Ti3Cu4Si4 (space group Immm, #71) by PET-OMAD-S (machine-learned potential) => formation energy -0.5 eV/atom
ZrTiN (space group Pmmn) by HSE => bulk modulus 167 GPa
Sr3Zn6Al3Si2Ge (space group C2) by SevenNet-l3i5 (machine-learned potential) => shear modulus (Hill average) 20.80 GPa, Young's modulus (Hill average) 55.45 GPa, highest zone-centre vibration of the computed cell 274.3 cm⁻¹, energy of mixing from SrZn2AlSi and SrZn2AlGe in the Imm2 structure -1.938 meV/atom, Poisson's ratio (Hill average) 0.333, longitudinal speed of sound in a polycrystal 4.186 km/s
HfGaAl2 (space group I4/mmm, #139), Zn substituting for Al, 1 out of 18 by r²SCAN => substitution energy 0.6 eV
CsHgBrI2 (space group P21/m) by HSE => volume 51 Å³/atom
Co2FeAl (space group Fm-3m, #225), Ru substituting for Co, 25% Ru-doped by PBEsol+DMFT => largest lasting moment of a d shell in the paramagnet 2.565 μB, largest instantaneous moment of a d shell 2.786 μB
Hf3Cr2N5 (space group I4/mmm), (001) surface, 10.9 Å film by r²SCAN+rVV10 => magnetic moment 0.6 μB/atom
Sc6PtS2 (space group P-62m, #189) by LDA => formation energy -1.2 eV/atom
LiSr4Ta2NbO12 (space group I4/mmm, #139) by mBEEF (remark: doubtful) => hole mass (harmonic mean over directions) 1.616 m_e
Mn2Cr3AlSe8 (space group R-3m, #166), neutral Mn vacancy, 28-atom supercell by PBEsol+DMFT => largest lasting moment of a d shell in the paramagnet 4.698 μB, largest instantaneous moment of a d shell 4.734 μB
Fe6Co4PdNi (space group P4mm) by GGA-PBEsol => formation energy 0.0 eV/atom
W3Mo2S6Se4 (space group Cm, #8), 2D form, 1 ML by rVV10 => hole mass (harmonic mean over directions) 0.521 m_e
PbHfO3 (space group Ima2, #46), neutral O vacancy (2-fold site), 30-atom supercell by r²SCAN => mean outward shift of the defect site's first shell of neighbours 0.337 Å, largest shift of a host atom 0.628 Å
K2NiF4-type Sr2RuO4, (001) surface, 6.3 Å slab by SevenNet-0 (machine-learned potential) => surface energy 0.6 J/m2
MgZn2N2 (space group P-3m1, #164), (11-20) surface, 5.0 Å slab by WC => surface energy 2.2 J/m2
MgInAl (space group P4/nmm, #129), (100) surface, 7.7 Å slab by HSE (remark: doubtful) => density of states within about 0.2 eV of the Fermi level 0.414 states/eV per atom
V3Co7 (space group C2/m, #12) by LDA (remark: doubtful: it includes the strain energy of another functional's geometry) => formation energy -0.2 eV/atom
Ta3W4Mo2 (space group P-3m1, #164), neutral Ta-on-W antisite (next to 3 Mo, 4 Ta and 1 W), 36-atom supercell by HSE => density of states within about 0.4 eV of the Fermi level 0.455 states/eV per atom
Ba3Ni2O6 (space group I4/mmm), (101) surface, 3.8 Å film by PBEsol+SOC => magnetic moment 0.2 μB/atom
InGaAlP3 (space group Cc, #9), (010) surface, 11.9 Å slab by PET-OMat-S+D3(BJ) (machine-learned potential) => surface energy 1.0 J/m2
LaNiCuAl2 (space group P4/nmm, #129), (100) surface, 4.2 Å slab by r²SCAN => surface energy 1.3 J/m2
Cd4Hg3S6Se (space group P1, #1), P substituting for S (site 6 of 6), 1 out of 12 by HSE => theoretical widest gap near the Fermi level 0.983 eV, theoretical gap between filled and empty levels 0.000 eV
Gd2Ni8SiGe (space group Immm) by r²SCAN => bulk modulus 162 GPa
HfTiS2Se2 (space group C2/m), sheet, 1 layer by SCAN+rVV10 (remark: doubtful: it includes the strain energy of another functional's geometry) => formation energy -1.5 eV/atom
MgCdZn2O4 (space group Cmmm, #65), neutral O vacancy (next to 1 Cd, 1 Mg and 4 Zn), 32-atom supercell by DD-r²SCANH => theoretical widest gap near the Fermi level 2.718 eV, theoretical gap between filled and empty levels 2.718 eV
SrTiO3 (space group R-3, #148), (11-20) surface, 10.7 Å slab by GGA-PBEsol => ionization potential 5.8 eV [lab value: SrTiO3 (cubic perovskite, Pm-3m): ionisation energy = 7.5 eV ((001) face, photoelectron spectroscopy)]
MgZn5Te6 (space group P3m1), Sb substituting for Te (site 5 of 6), 1 in 18 by mTASK (remark: doubtful) => net spin moment of the cell 0.435 μB, largest spin moment on one atom 0.080 μB
ordered In0.625Ga0.375P (space group P1, #1), Sn substituting for In (site 1 of 5), 1 out of 10 by SevenNet-0 (machine-learned potential) => substitution energy 0.3 eV
Ta2Pd4Ag3 (space group C2/m, #12) by GGA-PBEsol => mean distance from Ag to its 12 nearest neighbours 2.809 Å
Th5Pb4 (space group P6_3/mcm, #193) by r²SCAN => density of states within about 0.4 eV of the Fermi level 0.780 states/eV per atom
Ti4MoIr3 (space group I4/mmm, #139), (100) surface, 6.6 Å slab by GGA-PBEsol => surface energy 2.6 J/m2
Sr2ZnIn2 (space group C2/m, #12), neutral Sr vacancy (8-fold site), 30-atom supercell by HSE => density of states within about 0.4 eV of the Fermi level 0.549 states/eV per atom